t-HfO2, (100) facet, slab thickness = 19.7 Å by PBEsol -> EA 1.94 eV; vs expt.: HfO2 (phase not stated): electron affinity = 2.5 eV
ordered Sn0.5Ge0.25Si0.25 (R3m, No. 160), (11-20) facet, slab thickness 4.2 Å, H-passivated by r2SCAN -> EA 3.17 eV
BiSbSeTe2 (Pm), sheet, 2 layers by HSE06@PBE (remark: doubtful) -> EA 4.79 eV
wurtzite InN, (10-10) facet, slab thickness = 9.2 Å by HSEsol -> EA 4.80 eV; vs expt.: InN (P63mc): electron affinity = 5.8 eV
ordered Hf0.5Ti0.5S2, neutral antisite Hf on the Ti sublattice in a sheet, 36 atoms per supercell by PBE -> EA 5.59 eV
hexagonal GaN, (10-10) facet, slab thickness = 8.3 Å by HSE06@PBE -> EA 3.67 eV; vs expt.: electron affinity = 4.06 eV ((10-10) face, scanning tunnelling spectroscopy in vacuum)
W3SeS5, 2D sheet by LDA (remark: doubtful) -> EA 3.81 eV
Mg3P2 (P-3m1, No. 164), (11-20) facet, slab thickness = 12.4 Å by PBEsol -> EA 3.40 eV
GeSb2Te4 (R3m, No. 160), 2D sheet, layer number N = 1 by rev-vdW-DF2 (remark: doubtful) -> EA 4.37 eV
α-quartz SiO2 (P3121), (0001) surface, 7.4 Å film by PBEsol -> EA 4.92 eV; vs expt.: SiO2 (amorphous): electron affinity = 0.9 eV (298 K)
zinc-blende AlN, (110) facet, slab thickness = 12.4 Å by LAK -> EA 2.60 eV; vs expt.: AlN (P63mc): electron affinity = 1.9 eV
Cd3SeTe2 (P3m1, No. 156), (11-20) facet, slab thickness = 8.9 Å by LDA -> EA 4.23 eV